Simulation summary

We ran G0W0 from r2SCAN on the titanium vanadium oxide TiV2O4 (space group Fd-3m, cubic) (start: r²SCAN) and found that its E_g (G0W0/r2SCAN) is 1.38 eV, its G0W0/r2SCAN lowest spin-allowed direct bandgap is 1.44 eV, its spin splitting of the conduction band edge (r2SCAN+G0W0) is 0.00 eV and its quasiparticle spin splitting of the VB edge in r²SCAN-based G_0W_0 is 0.00 eV.
When the (110) surface of KMgPO4·H2O (space group Pmn21) is calculated with r2SCAN+rVV10, the surface energy γ is 0.65 J/m².
When CaVO2 (space group R-3m) is calculated with r2SCANh, the calculated E_gap is 3.01 eV.
We ran r2SCAN+DMFT at 600 K with a fixed double counting on intermetallic CaFe6Ga6 (space group Immm, orthorhombic) and found that its magnetic-ion contribution to the states at the poorer edge of the DMFT gap (0 if there is no gap or a wide band sets it) is 0.00 %.
When TlNi2S2 (space group I4/mmm) is calculated with r2SCAN+DMFT at 600 K with a fixed double counting, paramagnetic, the charge gap of the paramagnetic DMFT solution is 0.0 eV, the highest DMFT-calculated instantaneous local moment along the quantization axis is 1.06 μB and the maximum persistent local magnetic moment along one axis in the paramagnetic state (DMFT) is 0.22 μB. Experiment gives TlNi2S2 (I4/mmm) a band gap of 0 eV (a metal, no gap).
When kyanite (Al2SiO5) is calculated with G0W0 from r2SCAN, the calculated difference between the direct and fundamental G0W0 band gaps without excitonic effects is 0.13 eV.
When Sc3Tl4 (space group R-3) is calculated with r²SCAN, the volume per atom is 23.6 Å³/atom.
When intermetallic SrZn2 (space group Imma, orthorhombic) is calculated with r²SCAN, the calculated E_gap is 0.00 eV.